Formula & Symmetry & Case & Method & Result & experiment \\
\hline
HoFe6Sn4Ge2 & P6/mmm & - & DFT (PBE) & volume 16.3 Å³/atom & - \\
LuAgNF & R3m & - & PET-MAD-S 1.6+D3(BJ) (machine-learned potential) & formation energy -1.68 eV/atom & - \\
Ge$_{4}$S$_{3}$Se$_{5}$ & C2 & biaxial ε$_{∥}$ = -2%, (001) plane & DFT (PBE) & energy relative to the unstrained cell 3.420 meV/atom; mean in-plane stress, positive in tension -1.005 GPa & - \\
hcp vanadium & - & - & DFT (PBE) & volume 13.9 Å³/atom & V (Im-3m): volume = 13.73 Å³/atom (diffraction) \\